r2SCAN+rVV10 run on Ga2SiTe (space group I-42d) finished: ρ = 4.81 g cm⁻³, decomposition energy (negative if stable) = 28 meV per atom, atomization energy per atom = 3.53 eV atom⁻¹
r2SCAN meta-GGA run on rhombohedral Ca3GdTe4 (space group R-3m), (01-18)-oriented surface finished: surface energy per unit area = 0.36 J/m^2
isotropic Eliashberg theory in r2SCAN run on hexagonal Hf4GaC3 (space group P63/mmc) finished: superconducting transition temperature from isotropic Eliashberg theory = 0.0 K
r2SCAN meta-GGA run on orthorhombic ThCo2Ni3 (space group Cmmm) finished: maximum magnetic moment on an individual atom = 1.69 μB, saturation magnetic polarisation J_s = 0.48 T, magnitude of the spin polarisation of the Fermi-level density of states = 59 %, E(lowest non-FM order) − E(FM) = 17 meV per magnetic atom
BSE on r2SCAN run on hexagonal Bi2Ge3O9 (space group P63/m) finished: linear dichroism at the O 1s absorption edge = 1.25 Mb, E_CBM − E_peak for the first O K-edge XANES peak (BSE) = 0.3 eV
r2SCAN meta-GGA run on AcB6 (space group Pm-3m) finished: shear modulus μ = 157 GPa, modulus of elasticity = 364 GPa
r2SCAN0 run on rock-salt RbF (space group Fm-3m) (remark: without LO-TO splitting) finished: highest Γ-point phonon frequency = 160 1/cm [expt.: highest zone-centre phonon 156 cm⁻¹ (far-infrared reflection)]
r2SCAN+rVV10 run on orthorhombic Hg2ZnTe2S (space group Cmc21) finished: bulk modulus K = 52 GPa